With DFT (PBEsol), we obtain for In3Ga4P6As (Cm, no. 8) a mean atomic volume of 22.6 Å³ per atom. Calculations on TaZnPd6 (P-6m2) with PET-OMat-S (machine-learned potential) yield a mean atomic volume of 15.3 Å³ per atom. Calculations on Cu2LaYS4 (I-4m2, no. 119) with HSE06 hybrid DFT yield a mean atomic volume of 20.7 Å³ per atom. Calculations on A15 Nb3Al with DFT-LDA yield a mean atomic volume of 16.7 Å³ per atom. Calculations on HgSnBi2 (Fm-3m, no. 225) (at 3 gigapascals) with r2SCAN meta-GGA yield a mean atomic volume of 27.3 Å³ per atom. Calculations on In2Al3AsSb4 (R3m) with PBEsol+D3(BJ) yield a mean atomic volume of 29.1 Å³ per atom. With r2SCAN meta-GGA, we obtain for BaCa2Sn (Cmcm, no. 63) (-0.8% equibiaxial strain in (001)) a mean atomic volume of 39.8 Å³ per atom. Calculations on Zr2SnSSe5 (Cm, no. 8) (+0.8% equibiaxial strain in (001)) with rev-vdW-DF2 yield a mean atomic volume of 25.5 Å³ per atom. With r2SCAN meta-GGA, we obtain for CrMn2AlB4 (Pmmm, no. 47) a mean atomic volume of 8.3 Å³ per atom. Calculations on Ag2GeSiTe4 (Fmm2, no. 42) (-2% [001] uniaxial strain) with PET-OMat-S (machine-learned potential) yield a mean atomic volume of 31.7 Å³ per atom. With r2SCAN meta-GGA, we obtain for YGa3 (Pm-3m, no. 221) a mean atomic volume of 19.1 Å³ per atom. With HSE06 hybrid DFT, we obtain for TlYbF3 (Pm-3m, no. 221) (remark: doubtful: two programs disagree under PBEsol) a mean atomic volume of 17.1 Å³ per atom. Calculations on Ca5Au4Mg (P4/mmm) with DFT (PBEsol) yield a mean atomic volume of 24.2 Å³ per atom. With MACE-MPA-0 (machine-learned potential), we obtain for spinel CoCr2O4 (remark: not the ground state) a mean atomic volume of 10.7 Å³ per atom. In experiments on CoCr2O4 (Fd-3m), the volume is 10.34 Å³/atom (diffraction). With SevenNet-l3i5 (machine-learned potential), we obtain for EuAuTeF (P4/nmm) a mean atomic volume of 22.2 Å³ per atom. Calculations on Hf2NbC2N (Imm2, no. 44) with PET-MAD-S 1.6 (machine-learned potential) yield a mean atomic volume of 11.8 Å³ per atom. With SevenNet-0 (machine-learned potential), we obtain for Ta6V2Pd (Immm, no. 71) (+0.5% [010] uniaxial strain) (remark: doubtful: it relaxed to a cell whose proportions differ from the given one's by over 8%) a mean atomic volume of 17.1 Å³ per atom. Calculations on Sr2Ni2As2N (C2/m, no. 12) (-1% [001] uniaxial strain) with DFT (PBEsol) yield a mean atomic volume of 18.1 Å³ per atom. With r2SCAN meta-GGA, we obtain for Ag2PdSn (P21/m, no. 11) a mean atomic volume of 17.8 Å³ per atom. Calculations on Cu4Zn2SnGeSe8 (C2, no. 5) (at 0.5 gigapascals) with DFT (PBEsol) yield a mean atomic volume of 21.9 Å³ per atom. With r2SCAN+rVV10, we obtain for Y2Ni3InGe4 (P-4m2) a mean atomic volume of 16.9 Å³ per atom. With DFT (PBEsol), we obtain for PdAg2F5 (C2/m, no. 12) a mean atomic volume of 14.1 Å³ per atom. Calculations on NiAs-type NbS (P63/mmc) with HSE06 hybrid DFT yield a mean atomic volume of 15.2 Å³ per atom. In the lab, NbS (P63/mmc) shows a volume of 15.42 Å³/atom (diffraction). Calculations on 2H-NbS2 (+0.75% equibiaxial strain in (0001)) with GFN1-xTB (tight binding) (remark: doubtful: it relaxed to a cell whose proportions differ from the given one's by over 8%) yield a mean atomic volume of 15.8 Å³ per atom.